FeAl in Pm-3m by r2SCAN+D4 -> cell volume per atom 12 A^3/atom; vs experiment: volume = 12.32 Å³/atom (diffraction)
rock-salt ScN in Fm-3m by AM05 -> cell volume per atom 11 A^3/atom; vs experiment: volume = 10.94 Å³/atom (diffraction)
pseudobrookite MgTi₂O₅ by PET-MAD (a learned potential that was trained on r2SCAN), at its own relaxed structure and not DFT's -> cell volume per atom 11 A^3/atom; vs experiment: volume = 11.37 Å³/atom (diffraction)
Cs2HgSn3S8 in P212121 by LAK -> cell volume per atom 32 A^3/atom; vs experiment: volume = 30.25 Å³/atom (293 K, diffraction)
calcite CaCO3 in R-3c by PBEsol -> cell volume per atom 12 A^3/atom; vs experiment: volume = 12.22 Å³/atom (diffraction)
monoclinic TaNi₃ by rVV10 -> cell volume per atom 13 A^3/atom; vs experiment: TaNi3 (Pmmn): volume = 12.22 Å³/atom (diffraction)
Ba3ZnSb2O9 in P63/mmc by BLYP -> cell volume per atom 15 A^3/atom; vs experiment: volume = 14.29 Å³/atom (diffraction)
CuFeS₂ in I4̄2d, No. 122 by MS2 -> cell volume per atom 18 A^3/atom; vs experiment: volume = 18.22 Å³/atom (diffraction)
Tl₄Ta₂S₁₁ in P1̄, No. 2 by r2SCAN -> cell volume per atom 27 A^3/atom; vs experiment: volume = 25.74 Å³/atom (diffraction)
MoF₅ in C2/m, No. 12 by SCAN -> cell volume per atom 14 A^3/atom; vs experiment: volume = 14.65 Å³/atom (diffraction)
CsCl-type TmCd by optB88-vdW -> cell volume per atom 25 A^3/atom; vs experiment: volume = 24.21 Å³/atom (diffraction)
Cu3PS4 in Pmn21 by r2SCAN -> cell volume per atom 17 A^3/atom; vs experiment: volume = 17.52 Å³/atom (diffraction)
BeSO4 in I-4 by PET-OMat (a learned potential that was trained on PBE), at its own relaxed structure and not DFT's -> cell volume per atom 12 A^3/atom; vs experiment: volume = 11.59 Å³/atom (diffraction)
BaTe₄O₉ in C2/c, No. 15 by revPBE -> cell volume per atom 19 A^3/atom; vs experiment: volume = 16.88 Å³/atom (293 K, diffraction)
Na₂ZnGe₂S₆ in Cc, No. 9 by HSE06 -> cell volume per atom 24 A^3/atom; vs experiment: volume = 22.68 Å³/atom (293 K, diffraction)
PrPt2 in Fd-3m by PBEsol -> cell volume per atom 19 A^3/atom; vs experiment: volume = 19.09 Å³/atom (diffraction)
MnAl₂O₄ spinel in Fd3̄m, No. 227 by r2SCAN -> cell volume per atom 10 A^3/atom
rock-salt RbI in Fm-3m by r2SCAN -> cell volume per atom 51 A^3/atom; vs experiment: volume = 49.21 Å³/atom (diffraction)
K₂ZnSn₂Se₆ in P4/ncc, No. 130 by vdW-DF3-opt2 -> cell volume per atom 29 A^3/atom; vs experiment: volume = 29.55 Å³/atom (293 K, diffraction)
ErAG (Er₃Al₅O₁₂) by rev-vdW-DF2 -> cell volume per atom 11 A^3/atom; vs experiment: volume = 10.72 Å³/atom (102 K, diffraction)
rhombohedral LaAlO₃ by revTPSS -> cell volume per atom 11 A^3/atom; vs experiment: volume = 11.05 Å³/atom (diffraction)
KSbSe₂ in P1̄, No. 2 by revPBE+D3 -> cell volume per atom 29 A^3/atom; vs experiment: volume = 30.48 Å³/atom (diffraction)
rock-salt AgBr in Fm3̄m, No. 225 by PBEsol -> cell volume per atom 23 A^3/atom; vs experiment: volume = 24.07 Å³/atom (diffraction)
orthorhombic LaGaO₃ in Pnma, No. 62 by r2SCAN+D3 -> cell volume per atom 12 A^3/atom; vs experiment: volume = 11.74 Å³/atom (diffraction)